Computed values

At the HSE06@PBE level, HfPbSi2O8 (I-4m2, #119) shows a computed smallest direct gap of 3.035 eV. At the r²SCAN+rVV10 level, NiPSe3 (R3, #146) (ε_biax = -1.5% in the (0001) plane) shows a cell length a of 6.048 Å, a unit-cell edge length c of 19.85 Å, a mass density of 5.175 g/cm3, an average nearest-neighbour interatomic distance of 2.260 Å, a min. Ni–1NN distance of 2.534 Å and a longest Ni bond length in the first coordination shell of 2.535 Å. At the vdW-DF level, MoAg6 (Fm-3m) shows an average DOS within approximately ±0.2 eV of the Fermi level of 0.494 states/eV per atom, a spin polarization near EF of -14.15 % and a largest on-site spin moment of 2.949 μ_B. At the DFT-r2SCAN level, Cd4Bi6ICl (C2) shows a mass density of 7.181 g/cm3, an average nearest-neighbour interatomic distance of 2.825 Å, a cell length a of 8.891 Å, a b-axis length of 10.74 Å, a unit-cell edge length c of 9.264 Å and a lattice angle β of the conventional cell of 102.8 degrees. At the PET-OMAD-S (machine-learned potential) level, BaSrTi2O6 (I4mm, #107) (uniaxially strained by +1.5% along [100]) shows an average volume per atom of 12.3 Å3/atom. According to SevenNet-l3i5 (machine-learned potential), Hf3Zr3Ti2O16 (C2, #5) (ε_biax = +1% in the (010) plane) has an E(ε) − E(0) of 1.892 meV per atom and an average of the two in-plane principal stresses (tension taken as positive) of 2.465 GPa. According to DFT (LDA), Mg6CdSn (P4/mmm, #123) (remark: doubtful: the cell isn't fully relaxed) has an E_form of -0.09 eV/atom. At the PBE+D3(BJ) level, SeS2 (C2, #5) (ε_biax = +1% in the (010) plane) shows a lowest zone-center optical phonon frequency (negative if imaginary) of 83.70 cm^-1 and an ε∞ (isotropic average) of 9.053. According to SevenNet-0 (machine-learned potential), LiAlHf2O6 (P4/mmm, #123) has an E_form of -2.42 eV/atom. According to PET-OMat-S (machine-learned potential), Cs2AgScCl6 (P-3m1, #164) has an average volume per atom of 32.0 Å3/atom. According to r²SCAN+rVV10, Rb4CuAsBr3 (P-6m2, #187) has a computed energy gap of 0.00 eV. At the rigid-ion Morse (force field) level, rutile GeO2 (P4_2/mnm, #136) (ε_biax = +1.5% in the (110) plane) shows an E(ε) − E(0) of 8.025 meV per atom and an average of the two in-plane principal stresses (tension taken as positive) of 8.881 GPa. According to DFT-PBEsol, NbAs (I4_1md, #109) (ε_biax = +2.4% in the (001) plane) has an εzz (z normal to the (001) plane) of -2.180 %. According to DFT-PBEsol, Mg3Zn4O7 (Imm2, #44) (under +0.75% shear between [010] and [100]) has an average nearest-neighbour interatomic distance of 1.968 Å, a min. Mg–1NN distance of 1.962 Å and a longest Mg bond length in the first coordination shell of 1.975 Å. At the DFT-PBE level, TiMn2B6 (R-3m) shows an E_form of -0.50 eV/atom. According to PW91, IrNiSi4 (R-3m, #166) (at a pressure of 2.5 GPa) has an average DOS within approximately ±0.2 eV of the Fermi level of 0.218 states/eV per atom. According to DFT-PBE, a sheet of SnCdSe2 has an effective mass of electrons of 0.32 m₀. According to MACE-MPA-0+D3(BJ) (machine-learned potential), zincblende BN (uniaxially strained by -2.4% along [110]) (remark: without LO-TO splitting) has a maximum zone-center phonon frequency (no LO-TO splitting) of 1032 cm^-1. In experiments on unstrained BN (F-43m), the highest zone-centre phonon is 1054 cm⁻¹. According to DFT (LDA), YVSe4 (P-6m2, #187) (at the lattice parameters of BiVSe4) (remark: doubtful) has a DOS at the Fermi level of 0.877 states/eV per atom. At the DFT-PBEsol level, TlYS2 (R-3m) shows a mass density of 5.926 g/cm3, an average nearest-neighbour interatomic distance of 2.839 Å, a cell length a of 3.961 Å, a unit-cell edge length c of 22.11 Å and an average of the 6 shortest interatomic distances from the Y site of 2.728 Å. When it is measured, a = 4.04, c = 22.47 Å (alpha-NaFeO2 type). According to DFT-PBE, a freestanding sheet of MoSe2 has a mh* (harmonic average over directions) of 0.642 m₀ and a mean in-plane stiffness (2D Young's modulus) of 103.6 N/m. At the DFT-PBEsol level, Ga5AlAs6 (P3m1) (-2.4% biaxial strain in the (0001) plane) shows a cell length a of 3.911 Å, a unit-cell edge length c of 19.83 Å, a mass density of 5.216 g/cm3, an average nearest-neighbour interatomic distance of 2.416 Å, a min. As–1NN distance of 2.415 Å and a longest As bond length in the first coordination shell of 2.455 Å. According to DFT-PBEsol, Cu (Cmcm, #63) has an average volume per atom of 11.9 Å3/atom. In the lab, Cu (Fm-3m) shows a volume of 11.81 Å³/atom (diffraction). At the DFT-PBEsol level, TiW2NbCo8 (R3m, #160) shows an E_form of -0.14 eV/atom. At the DFT-PBEsol level, Mg2Zn2SSe3 (P3m1, #156) (ε_biax = +0.5% in the (0001) plane) shows an ε(0) of 8.6. According to PW91, a sheet of HfSnS2Se2 (-0.8% biaxial strain in its plane) has an average DOS within approximately ±0.2 eV of the Fermi level of 0.140 states/eV per atom. At the DFT-PBE level, hexagonal-diamond Ge (under +1.5% shear between [1-100] and [0001]) shows a computed energy gap of 0.00 eV. According to DFT-PBE, LaTiO2S (P4/mmm) (at 8 GPa) has an average DOS within approximately ±0.2 eV of the Fermi level of 0.366 states/eV per atom. According to DFT-PBE, TlZnLaMoO6 (F-43m) has an E_form of -1.93 eV/atom. At the DFT-r2SCAN level, InCu7O4 (C2/m) (+2.25% biaxial strain in the (001) plane) shows an E(ε) − E(0) of 1.875 meV per atom and an average of the two in-plane principal stresses (tension taken as positive) of 0.983 GPa. At the PBE0 level, rhombohedral BiFeO3 (R3c) shows a magnetic moment of 0.00 μB per atom. As measured, BiFeO3 (perovskite) has a saturation moment per atom of 0.01 μB (in a saturating field, 5 K, weak ferromagnetism of canted antiferromagnet, epitaxial film, SQUID magnetometry). At the DFT-r2SCAN level, FeB (Cmcm) (remark: doubtful: it includes the strain energy of another functional's geometry) shows a relative total energy (Pnma phase taken as zero) of -18.04 meV per atom.